Simulation summary

Crystal, Space group, System, Method, Remark, Result, expt.
GaMn6ZrGe5, P-6m2, -, SevenNet-0 (machine-learned potential), -, volume 14 Å³ per atom, -
RuBa2LiO6, Fm-3m, -, r2SCAN, -, density 6.085 g/cm³; mean distance to the nearest neighbour 2.104 Å; lattice constant a 8.054 Å; mean distance from the Ba site to its 12 nearest neighbours 2.851 Å, -
BiGd4SbN4, P4/mmm, -, BEEF-vdW, doubtful: it includes the strain energy of another functional's geometry, formation energy -0.8 eV per atom, -
ludlockite Fe4PbAs10O22, -, +0.5% equibiaxial strain in (001), rVV10, not the ground state, volume 15 Å³ per atom, unstrained Fe4PbAs10O22 (P-1): volume 15.02 Å³/atom (diffraction)
RbLaV2O6, Fm-3m, -, WC, -, density of states within about 0.2 eV of the Fermi level 0.335 states/eV per atom, -
GaAg2Au2, P4/mbm, uniaxial strain ε = -2% along [110], r2SCAN, -, reflectance at 589 nm 82.28 %; refractive index at 589 nm 0.894; extinction coefficient at 589 nm 4.074; refractive index at 193 nm 1.132; extinction coefficient at 193 nm 1.419, -
CsRbNiC2, P-6m2, on the lattice of CsRbPtC2, r2SCAN, -, theoretical band gap 1.0 eV, -
TiNiCo2, P4/mmm, at 7.5 GPa, rMS-RPBEl, -, density of states within about 0.2 eV of the Fermi level 0.586 states/eV per atom; mean Fermi velocity 2.999 10⁵ m/s; spin polarisation near the Fermi level -79.23 %; largest spin moment on one atom 1.152 μB, -
Ga2HgS2Se2, P1, -, HSE06, -, theoretical band gap 2.2 eV, -
Al5Ni4, P-1, -, PBEsol, -, volume 12 Å³ per atom, -
C4H10Se, P1, -, DD-PBE0, -, theoretical smallest direct gap 6.342 eV, -
Al3AuY4, Pmm2, -, PBEsol, -, theoretical band gap 0.0 eV, -
RbAgC2, P42/mmc, -, r²SCAN+rVV10, doubtful: it relaxed to a cell whose proportions differ from the given one's by over 8%, formation energy 0.3 eV per atom, -
ZnPd2RuSc4, R-3m, -, r2SCAN, -, density 6.594 g/cm³; mean distance to the nearest neighbour 2.779 Å; lattice constant a 4.623 Å; lattice constant c 22.82 Å; mean distance from the Ru site to its 8 nearest neighbours 2.795 Å, -
rhombohedral double perovskite TaBiBa2O6, -, shear strain of +2.4% between the [1-100] and [0001] directions, PBEsol, -, electron effective mass 0.47 electron masses, -
AuAgZr6, Pm-3, -, PBEsol, -, density of states within about 0.2 eV of the Fermi level 1.167 states/eV per atom, -